Computed values

TcCCl7 (P-1) / r2SCAN+rVV10 / energy above competing phases 6 meV/atom
Al9 Ca4 Lu2 Mn3 (C2), double counting: fixed, bands: pbesol, kelvin: 600 / PBEsol+DMFT at 600 K with a fixed double counting / magnetic ions' share of the states at the poorer edge of the gap by DMFT, taken as 0 if there is no gap or a wide band sets it 0.00 % / mean lasting moment of the Mn atoms by DMFT 3.50 μB
ordered Cs0.5Rb0.5AgNO3F (P-6m2), (11-23) surface / r2SCAN / surface energy 0.2 J/m²
Au2 Mn1 Sn3 (P63/mmc) / r2SCAN (remark: the magnetic order is undecided) / net moment 0.6 μB per atom
GaHfSbO6 (P321) / r2SCAN+rVV10 / volume 11 Å³ per atom
zincblende CoO (F-43m) / r2SCAN / volume 11 Å³ per atom [measured: CoO (Fm-3m): volume = 9.65 Å³/atom (diffraction)]
B4 Mg5 (R-3m) / r2SCAN / volume 14 Å³ per atom
In3GaO6 (Ia-3) / r2SCAN / energy of formation -1.9 eV per atom
F8 Fe5 Li1 O4 (Cmmm) / r2SCAN+U / largest atomic moment 3.98 μB / magnetisation 0.00 T / lead of parallel spins over the best other order -180 meV per magnetic atom
Mn1 O2 Sr1 (Pca21) / r2SCAN / density 4.78 g/cm³ / cohesive energy 5.09 eV/atom
C1 Fe1 Y1 (P42/mmc) / r2SCAN / energy of formation -0.3 eV per atom
As1 Sb1 (P213) / r2SCAN / volume 29 Å³ per atom [measured: As1 Sb1 (R-3m): volume = 25.35 Å³/atom (diffraction)]
C2 Cu4 Mn1 S2 (P1) / r2SCAN+rVV10 / largest atomic moment 4.11 μB / magnetisation 0.00 T / size of the spin polarisation at Fermi level 3 % / lead of parallel spins over the best other order -192 meV per magnetic atom
CrRu3Al2 (P-3m1), double counting: fixed, bands: r2scan, kelvin: 600 / r2SCAN+DMFT at 600 K with a fixed double counting, paramagnetic / paramagnet's gap by DMFT 0.0 eV / mass enhancement by DMFT 1.27 / electronic heat capacity coefficient γ by DMFT, per formula unit 8.8 mJ/(mol K²) / paramagnet's largest lasting local moment along one axis by DMFT 0.44 μB / largest instantaneous local moment along one axis by DMFT 1.90 μB
As1 Co1 Ge1 Ru1 V2 (P21/m) / r2SCAN / shear modulus 88 GPa / Young's modulus 226 GPa
ZnGe2P2 (P2) / r2SCAN+rVV10 / density 4.46 g/cm³ / energy above competing phases 16 meV/atom / cohesive energy 3.59 eV/atom
O1 Zr3 (R-3c), (11-20) surface / r2SCAN / work function 3.6 eV
Ge2 In2 Te5 (Imm2) / r2SCAN+rVV10 / net moment 0.0 μB per atom
Ba1 O2 Zr1 (P3m1) / r2SCAN / calculated band gap 0.0 eV
ordered Cs0.5Li1.5TiF6 (P312) / r2SCAN / net moment 0.0 μB per atom
B1 C2 Os2 Sc1 (P63/mmc), (20-23) surface / r2SCAN / surface energy 2.2 J/m²
Cu1 Ru2 Sn1 (P3) / r2SCAN / energy of formation 0.0 eV per atom
Zr4IrSi4 (C2/m), (114) surface / r2SCAN / surface energy 1.8 J/m²
Cs9(CN)2I7 (C2/m) / diffusion Monte Carlo on cohesion (with LDA's fixed nodes) / cohesive energy by diffusion Monte Carlo 3.51 eV per atom
Ir1 Os1 Sb1 Zr2 (P3m1) / r2SCAN / energy of formation -0.6 eV per atom
Mo2O3 (R-3c), (0001) surface / r2SCAN+U / ionization potential 4.7 eV
Ag1 Fe1 S2 (Pna21) / HSE06 / calculated band gap 1.8 eV [measured: Ag1 Fe1 S2 (I-42d): band gap = 0.88 eV (nanostructure, optical measurements on nanowire ensembles)]
O3 Sc1 Ti1 (R-3) / r2SCAN+U / net moment 0.0 μB per atom
Ag1 Cs1 F6 (R-3) / HSE06 / net moment 0.0 μB per atom
Cu1 O6 Sr2 Ta1 (Fm-3m) / r2SCAN+U / density 7.01 g/cm³ / energy above competing phases 28 meV/atom
Ag1 N1 O5 V1 (P21/c) / r2SCAN+U+rVV10 / density 3.90 g/cm³ / energy above competing phases 61 meV/atom
Al1 Nb2 Sc1 Te6 (P3m1) / r2SCAN+rVV10 / energy of formation -0.7 eV per atom